DFT results

| compound | space group | system | expt. | theory | result |
|---|---|---|---|---|---|
| cubic cesium lead tribromide | - | -2.4% strain applied along the [110] axis | unstrained CsPbBr3 (Pnma): hole mass = 0.24 m_e (single crystal, angle-resolved photoelectron spectroscopy) | rSCAN | orientationally averaged effective hole mass (harmonic average) 0.192 mₑ |
| trigonal CV₂ | P-3m1 | - | CV2 (Pbcn): volume = 10.99 Å³/atom (diffraction) | MACE-MPA-0 (machine-learned potential) | volume per atom 10.9 A^3/atom |
| monoclinic HfTiGe₂Si₂ | C2 | under uniaxial strain of +1.6% in the [001] direction, other dimensions fixed | - | SevenNet-0 (machine-learned potential) | energy difference ΔE with respect to the unstrained lattice 2.886 meV/atom; uniaxial stress (+ tensile, − compressive) 3.545 GPa |
| trigonal Al₄Te₂SeS | P3m1 | - | - | PBE+D3(BJ) | volume per atom 26.6 A^3/atom |
| Cs2RbAsBr6 | Fm-3m | +1.5% biaxial strain in the (001) plane | - | PET-OMat-S (machine-learned potential) | energy difference ΔE with respect to the unstrained lattice 1.828 meV/atom; average in-plane stress (σxx + σyy)/2 (tensile > 0) 0.440 GPa |
| cubic BaWO₃ (barium tungsten oxide) | Pm-3m | - | - | LDA (VWN) | electronic density of states near the Fermi level (within about 0.2 eV) 0.340 states/eV per atom |
| Pb2SnTiO6 | P4/mmm | - | - | DFT-LDA | ΔEf -2.19 eV atom⁻¹ |
| Ta2Nb3P5 | R-3m | - | - | DFT-LDA | volume per atom 15.6 A^3/atom |